Computed values

Compound, Symmetry, Method, V/N [Å³ per atom], measured
Zr6PtSb2, "P-62m, #189", HSE06, 22, -
Ca2Mg2SeS3, "Amm2, #38", HSE06, 23, -
K2Li2MgZnTe4, "Cm, #8", r2SCAN, 31, -
LaYAgAl, P4mm, PET-MAD-S 1.6 (machine-learned potential), 26, -
Sn3PO4F3, "R3, #146", WC, 16, volume 17.34 Å³/atom (diffraction)
YAuSi, P-6m2, SevenNet-l3i5 (machine-learned potential), 21, YAuSi (P63mc): volume 20.03 Å³/atom (diffraction)
NbW3, "P4/mmm, #123", PBEsol, 16, -
Mg5Au3, "Cmmm, #65", r2SCAN, 18, -